Calculated properties

PET-OMAD-S (machine-learned potential) run on MoNbSi4 in C2/m, #12 finished: lowest optical phonon at the zone centre (negative if imaginary) = 189.0 cm⁻¹
PBEsol+DMFT run on AlCoCuRu in I4/mmm, #139 finished: computed band gap = 0.00 eV
RS-DDH run on Ag2S4SnZn in I-42m, #121, biaxial ε_∥ = -0.5%, (110) plane finished: computed band gap = 1.43 eV
r2SCAN+D3(BJ) run on BaO8Sr3 in Immm, #71 finished: mean electronic relative permittivity = 3.175, long-wavelength refractive index (mean over directions) = 1.782
rev-vdW-DF2 run on B2NiY in Amm2, #38, pressurized to 4 GPa finished: computed band gap = 0.00 eV
DFT (PBEsol) run on AlGa3P2Sb2 in P3m1, #156 finished: lattice constant a = 4.076 Å, lattice constant c = 13.51 Å, density = 4.627 g/cm³, mean distance to the nearest neighbour = 2.442 Å
PET-OMat-S+D3(BJ) (machine-learned potential) run on Al3As2P in I-4m2, #119, biaxial ε_∥ = -0.8%, (110) plane finished: lowest optical phonon at the zone centre (negative if imaginary) = 83.82 cm⁻¹, mean lattice thermal conductivity at 300 K = 46.01 W/(m K), lattice thermal conductivity across the c axis at 300 K = 50.70 W/(m K), mean lattice thermal conductivity at 300 K with a single isotope of each element = 46.01 W/(m K)
GW (G₀W₀@r2SCAN) run on Br2CsI4In2Y in P1, #1, under uniaxial strain of +1% in the [001] direction finished: computed smallest direct gap = 4.026 eV
DFT (PBEsol) run on Al3As4In4Sb3 in R3m, #160, in the unit cell of In4Ga3Sb3As4 finished: lowest optical phonon at the zone centre (negative if imaginary) = 23.72 cm⁻¹
r2SCANh run on Al2GaInN4 in Amm2, #38, biaxial ε_∥ = -0.5%, (001) plane finished: computed band gap = 2.83 eV
DFT (PBEsol) run on O4ScV in P2/c, #13, under uniaxial strain of -1.6% in the [010] direction finished: volume = 9.9 Å³/atom [lab value: unstrained O4ScV (I41/amd): volume = 11.79 Å³/atom (296 K, diffraction)]
DFT (PBEsol) run on AlLiPdTi in F-43m, #216 (remark: doubtful) finished: static dielectric constant = 32.4
GW (G₀W₀@PBEsol) run on BaNa4Sb2 in R-3m, #166, in the unit cell of Na4BaAs2 finished: computed smallest direct gap = 1.835 eV
DFT-LDA run on Si5C in P3m1 finished: lowest optical phonon at the zone centre (negative if imaginary) = 101.9 cm⁻¹
DFT (r2SCAN) run on Ag2B in Fm-3m, #225 finished: density of states within about 0.4 eV of the Fermi level = 0.384 states/eV per atom
PET-OMat-S (machine-learned potential) run on Au2SbSn in R-3m, #166, biaxial ε_∥ = +0.75%, (11-20) plane finished: lowest optical phonon at the zone centre (negative if imaginary) = 62.70 cm⁻¹
DD-r2SCANH run on Cs2Se4TlV in I-42m, #121 finished: computed band gap = 3.05 eV
r2SCAN+D3(BJ) run on HfTiSe4 in P2/m, -1% biaxial strain in the (100) plane finished: lowest optical phonon at the zone centre (negative if imaginary) = -51.88 cm⁻¹
r2SCAN+SOC run on Cu3Rh in P-6m2, #187 finished: volume = 12.2 Å³/atom
DFT (PBEsol) run on FeNi5 in P-6m2, #187 (remark: without LO-TO splitting) finished: highest zone-center phonon = 315 cm-1
MEAM (force field) run on zinc-blende AlN, under uniaxial strain of -0.75% in the [111] direction finished: energy relative to the unstrained cell = 0.473 meV/atom, uniaxial stress, positive in tension = -1.934 GPa
DFT (r2SCAN) run on Al2C2MoTa3 in P3m1, #156 finished: resistivity at 300 K = 20.1 μΩ cm
DFT (r2SCAN) run on CuEu2P2Pd in P-6m2, #187 finished: elastic constant C13 = 47.89 GPa, elastic constant C33 = 108.1 GPa, elastic constant C44 = 44.94 GPa, largest spin moment on one atom = 6.766 μB, Poisson's ratio (Hill average) = 0.261, longitudinal speed of sound in a polycrystal = 4.488 km/s
rigid-ion Morse (force field) run on delafossite CuO2Sc in R-3m, #166, biaxial ε_∥ = +1%, (11-20) plane finished: lowest optical phonon at the zone centre (negative if imaginary) = 21.63 cm⁻¹
DFT (PBEsol) run on CdHg2Zn2Te5 in R3m finished: elastic constant C44 = 14.92 GPa, Poisson's ratio (Hill average) = 0.332, longitudinal speed of sound in a polycrystal = 3.143 km/s, transverse speed of sound in a polycrystal = 1.576 km/s, elastic Debye temperature = 166.2 K
hybrid DFT (HSE06) run on CrW2 in C2/m, #12, in the unit cell of VW2 (remark: without LO-TO splitting) finished: highest zone-center phonon = 301 cm-1
DFT (PBEsol) run on AsB2P in Pmc2_1, #26 (remark: doubtful) finished: mean electronic relative permittivity = 9.573, long-wavelength refractive index (mean over directions) = 3.094
PET-OMat-S+D3(BJ) (machine-learned potential) run on SrCdSSe in R3m finished: formation energy = -1.35 eV/atom
DFT (PBEsol) run on PSr2 in Pnnm, #58 finished: volume = 37.7 Å³/atom
DFT (r2SCAN) run on Cu4LiZr in F-43m, #216 finished: volume = 13.8 Å³/atom
LAK run on Nb2SSe7W2 in P3m1, #156 (remark: doubtful: it includes the strain energy of another functional's geometry) finished: formation energy = -0.72 eV/atom
MACE-MPA-0 (machine-learned potential) run on AgBa2CCo in P4/mmm, #123 finished: volume = 25.6 Å³/atom